First-principles data

| compound | space group | system | functional | remark | result | experiment |
|---|---|---|---|---|---|---|
| WCo | No. 51 | - | HISS | - | calculated bandgap 0.00 eV | - |
| ordered Ba0.5Ca0.5CuAg | No. 164 | - | HSE06 | - | calculated bandgap 0.00 eV | - |
| Te4As3PI4 | No. 156 | - | rVV10 | - | compression modulus 29 GPa | - |
| NbCr2C2 | R-3m | - | AM05 | - | D(E) averaged from about 0.2 eV below to about 0.2 eV above EF 0.921 states/eV per atom | - |
| MgScCo4 | No. 216 | - | PBEsol+DMFT | - | long-time d-shell moment in the paramagnet (maximum over sites) 0.491 μB; largest instantaneous d-shell moment m_inst 1.498 μB; mass enhancement m*/m 1.880 | - |
| TiNbTa4C6 | No. 12 | - | r²SCAN | - | average distance between Ti and its 6 nearest neighbours 2.205 Å; average distance between Nb and its 6 nearest neighbours 2.243 Å | - |
| PbSn2ZnS4 | No. 8 | - | r²SCAN | doubtful | CBM effective mass 0.41 m_0 | - |
| arsenic dioxide (AsO2) | No. 229 | - | r2SCAN+D3(BJ) | doubtful | a 7.381 Å | - |
| ScRuZn2 | I4/mmm | on the lattice of YRuZn2 | OFR2 | - | D(E) averaged from about 0.2 eV below to about 0.2 eV above EF 0.460 states/eV per atom; mean Fermi speed 5.364 10⁵ m/s | - |
| arsenic(III) selenide (As2Se3) | No. 12 | -3% uniaxial strain parallel to [100] | HISS | - | calculated lowest direct bandgap 1.296 eV | unstrained As2Se3 (phase not stated): smallest direct gap = 2.2 eV (single crystal, optical absorption and photoconduction) |
| BaTiN2 | No. 122 | - | RS-DDH | - | calculated lowest direct bandgap 2.869 eV | - |
| Zr2Sn2PtS10 | No. 164 | - | rSCAN | - | directional harmonic mean hole mass ⟨1/mh*⟩⁻¹ 1.949 m_0 | - |
| tricalcium tungstate (Ca3WO6) | No. 12 | -1.5% uniaxial strain parallel to [100] | r²SCAN | without LO-TO splitting | highest Γ-point phonon frequency 829 cm⁻¹ | unstrained Ca3WO6 (P21/c): highest zone-centre phonon = 811 cm⁻¹ (powder, Raman) |
| ordered Al0.2In0.4Ga0.4As | No. 8 | - | HSE06 | - | calculated bandgap 1.05 eV | - |
| PbCdTe2 | No. 156 | - | r2SCAN+rVV10 | - | average volume per atom 33.9 Å3/atom | - |
| Eu10MgCd | I4/mmm | - | GGA-PBEsol | - | lowest optical-branch frequency at the BZ center (negative for an imaginary mode) 39.14 cm⁻¹ | - |